Calculated properties

Calculations on monoclinic WNbS$_{4}$ (Cm) ((100)-plane biaxial strain: +2%) with r2SCAN+D3(BJ) yield a V/N of 19.1 A^3/atom.

Calculations on InGaAl2P4 (P3m1) (-1.5% biaxial strain in the (0001) plane) with PBEsol yield a V/N of 21.1 A^3/atom.

With SevenNet-l3i5 (machine-learned potential), we obtain for tetragonal Cu$_{2}$PbO$_{2}$ (I4$_{1}$/amd) a V/N of 15.7 A^3/atom. When Cu2PbO2 (C2/c) is measured, the volume is 15.08 Å³/atom (diffraction).

Calculations on monoclinic AlIn$_{3}$As$_{4}$ (Cm) ((001)-plane biaxial strain: -1.5%) with PBE yield a V/N of 27.7 A^3/atom.